In<sub>32</sub>BiP<sub>31</sub> (indium bismuth phosphide) (No. 215) by r²SCAN+rVV10 -> energy of formation -0.33 eV/atom
AgIn<sub>3</sub>Sb<sub>2</sub>Te<sub>2</sub> (No. 115) by HSE06+D3 -> calculated least direct gap 0.61 eV, calculated band gap with spin-orbit coupling 0.38 eV, density 6.00 g/cm³, energy above competing phases 20 meV/atom
MgZnAs<sub>4</sub> (magnesium zinc arsenide) (No. 17), (221) surface plane by DFT-r2SCAN (remark: may be polar) -> surface energy 0.63 J/m2
Co2NiCuAl6 (P3m1) by DFT-r2SCAN -> volume 13.7 Å³/atom
Cs<sub>2</sub>CaH<sub>4</sub> (cesium calcium hydride) (No. 139) by DFT-HSE06 -> calculated least direct gap 4.08 eV
CaNiO<sub>3</sub> (calcium nickel oxide) (No. 62) by r²SCAN+U -> net moment 0.00 μB/atom
Sn<sub>2</sub>SbTe (No. 166) by r²SCAN+rVV10, from the elastic constants -> longitudinal sound speed of a polycrystal 3.35 km/s, shear sound speed of a polycrystal 1.58 km/s, Debye temperature from the elastic constants 167 K
TiTa<sub>2</sub>N<sub>2</sub> (titanium tantalum nitride) (No. 166) by DFT-r2SCAN -> energy of formation -1.34 eV/atom
Li5NiCu2Sn3 (I-4m2), (103) surface by DFT-r2SCAN (remark: on the second side of (103), next to Li and Ni) -> energy of H2's fragments side by side in r2SCAN -0.69 eV
Sc-Ir-Hg compound Sc<sub>4</sub>Ir<sub>3</sub>Hg<sub>3</sub> (No. 123) by DFT-r2SCAN -> density 11.94 g/cm³, energy above competing phases 14 meV/atom, cohesive energy 4.66 eV/atom, states at Fermi level 0.27 per eV per atom
W<sub>8</sub>N<sub>12</sub>H (No. 8), spin polarization neglected by DFT-r2SCAN -> energy of formation -0.53 eV/atom
VMo<sub>2</sub>CrAl<sub>6</sub>Si<sub>2</sub> (No. 1) by DFT-r2SCAN -> density 4.86 g/cm³, energy above competing phases 108 meV/atom, cohesive energy 4.46 eV/atom, states at Fermi level 0.31 per eV per atom
Ge15As8Te3Br (Pm-3n) by r²SCAN+rVV10 -> volume 22.3 Å³/atom
Sr<sub>3</sub>SiO<sub>5</sub> (10-10) (No. 186) by DFT-r2SCAN -> surface energy 1.04 J/m2
CsLiO (cesium lithium oxide) (No. 64) by DFT-HSE06 -> net moment 0.00 μB/atom
SrTiN2 (P4/nmm), (001) surface by DFT-r2SCAN -> adsorption energy of C by r2SCAN 3.16 eV
HfTaSe4 (P2/m), element: Se by DFT-r2SCAN -> mean screening shift of Se 3d5/2 0.32 eV
NiHf<sub>4</sub>Te<sub>3</sub> (nickel hafnium telluride) (No. 129) by r²SCAN+rVV10 -> density 10.31 g/cm³, energy above competing phases 129 meV/atom, cohesive energy 5.50 eV/atom, states at Fermi level 0.40 per eV per atom
Zn<sub>2</sub>Al<sub>2</sub>S<sub>5</sub> (zinc aluminum sulfide) (No. 4) by DFT-r2SCAN -> density 3.06 g/cm³, energy above competing phases 15 meV/atom, cohesive energy 3.91 eV/atom
YAgOTe (P4/nmm) by DFT-r2SCAN -> net moment 0.00 μB/atom
Ca4Fe14O25 (P321), (11-20) surface by r²SCAN+U (remark: may be polar) -> surface energy 1.21 J/m2
La-Ni-Pt compound LaNi<sub>7</sub>Pt<sub>24</sub> (No. 221) by DFT-r2SCAN (remark: the magnetic order is undecided) -> largest atomic moment 1.21 μB, magnetisation 0.22 T, size of the spin polarisation at Fermi level 4 %, lead of parallel spins over the best other order -2 meV per magnetic atom
Tl<sub>3</sub>Sc<sub>5</sub>O<sub>12</sub> (thallium scandium oxide) (No. 148) by DFT-r2SCAN -> calculated band gap 2.03 eV
Zn<sub>2</sub>Al<sub>2</sub>Se<sub>5</sub> (zinc aluminum selenide) (No. 4) by DFT-HSE06 -> calculated band gap 2.94 eV
GaAsO<sub>4</sub> (No. 82) by HSEsol -> volume 16.4 Å³/atom; vs experimental value: GaAsO4 (P3121): volume 13.63 Å³/atom (293 K, diffraction)
SeO<sub>2</sub> (No. 14) by vdW-DF-cx -> density 3.86 g/cm³, energy above competing phases 62 meV/atom; vs experimental value: SeO2 (selenolite, P42/mbc): density 4.162 g/cm³
Ni-V-Pb compound Ni<sub>2</sub>VPb (No. 63) by DFT-r2SCAN -> density 9.59 g/cm³, cohesive energy 4.25 eV/atom, states at Fermi level 0.699 per eV per atom
Lu<sub>2</sub>CrO<sub>6</sub> (lutetium chromium oxide) (No. 19) by DFT-r2SCAN -> bulk modulus 110 GPa
Ba<sub>4</sub>Al<sub>6</sub>O<sub>12</sub>(O<sub>2</sub>) (No. 121) by DFT-r2SCAN -> density 3.69 g/cm³, energy above competing phases 37 meV/atom, cohesive energy 6.03 eV/atom
ThAl<sub>4</sub>C<sub>4</sub> (thorium aluminum carbide) (No. 87) by r²SCAN+rVV10 -> volume 12.5 Å³/atom
Sc<sub>3</sub>V<sub>7</sub>C<sub>8</sub> (scandium vanadium carbide) (No. 87) by DFT-r2SCAN -> volume 10.9 Å³/atom
RhPd<sub>4</sub>ZnI (rhodium palladium zinc iodide) (No. 123) by DFT-r2SCAN -> largest atomic moment 0.49 μB, magnetisation 0.00 T, size of the spin polarisation at Fermi level 0.00 %, lead of parallel spins over the best other order -6.5 meV per magnetic atom